First-principles data

Formula; Symmetry; System; Functional; Remark; Result; measured
Al4Ga2Zn3Se12; #5; -; r2SCAN+rVV10; -; volume per atom 23.8 Å³/atom; -
Cs2CaGeO4; I-4; -; HSE; -; calculated electronic band gap 5.10 eV; -
AlCr2C MAX phase(0001) surface; #194; without spin polarization; GGA-PBEsol; -; surface energy 2.59 J m⁻²; -
Ti3Y2O9; #62; -; r²SCAN; -; magnetic moment per atom 0.00 μB per atom; -
CuPS; #62; -; PET-MAD corrected by r2SCAN, by classical dynamics; an upper limit; log₁₀ D*_Cu (600 K, perfect crystal, value or upper limit) -8.37 log₁₀ of cm²/s; -
Sc2CuSi; Amm2; compare: mixture; PBEsol against the same mixture relaxed again; -; PBEsol energy relative to the mixture of competing phases 50 meV per atom; -
TiAs; #225; -; r²SCAN; -; "largest atom-resolved magnetic moment 0.39 μ_B; magnetization 0.00 T; Fermi-level spin polarization magnitude 0.00 %; energy of the lowest non-ferromagnetic order relative to the ferromagnetic state -7.5 meV per magnetic atom"; -
Ti17NiN18; #123; -; r²SCAN; -; "crystal density 5.49 g cm⁻³; signed distance to the hull of all other phases (positive above) 28 meV per atom; cohesive energy 6.56 eV per atom; N(EF) 0.41 per eV per atom"; -
Cs2Cu3Se4; C2/m; -; r²SCAN; -; ΔHf -0.62 eV per atom; -
Sn2AgNa3S6; #12; -; a fit to the RPA's screening (on r2SCAN's bands); -; screening wavenumber 1.25 Å⁻¹; -
Ti3GeO8; #115; -; r²SCAN; -; ΔHf -2.92 eV per atom; -
NiWB(101) surface; #62; without spin polarization; GGA-PBEsol; -; E_vac − EF 5.10 eV; -
In3AgAs2S2(001) surface; #115; -; HSE06, as a correction to r2SCAN+rVV10; -; "ionization energy I from DFT-HSE06 5.70 eV; HSE06 electron affinity of the most stable surface 4.91 eV"; -
Ta2MnBa3O9; #164; -; HSE; -; "calculated Eg^dir 3.57 eV; calculated band gap including spin-orbit coupling 3.39 eV"; -
Bi2Nb5Te2; #53; -; r2SCAN+rVV10; -; magnetic moment per atom 0.00 μB per atom; -
CuAlGe2P4; I-4; -; r²SCAN; -; calculated electronic band gap 1.08 eV; -
VF3; #167; -; r2SCAN+U; -; volume per atom 12.6 Å³/atom; volume 12.95 Å³/atom (diffraction)
AlPtPa(111) surface; #216; -; r²SCAN; -; surface energy 1.54 J m⁻²; -
AlGaLa2O6; #12; -; r²SCAN; -; ΔHf -3.29 eV per atom; -
ZrHfSe4; #164; -; r2SCAN+rVV10; -; calculated electronic band gap 0.65 eV; -
ThTe; #109; -; r2SCAN+rVV10; -; "G 34 GPa; E-modulus 90 GPa"; -
K2Sr2NiAs2S2; Cmcm; neutral S vacancy, S-rich; r²SCAN; -; ΔEf 4.63 eV; -
Ti4Ge3Si; #11; -; r²SCAN; -; K0 141 GPa; -
Ga4Cu3Se8(100) surface; #5; -; r²SCAN; -; adsorption energy of intact H2O (r²SCAN) -0.94 eV; -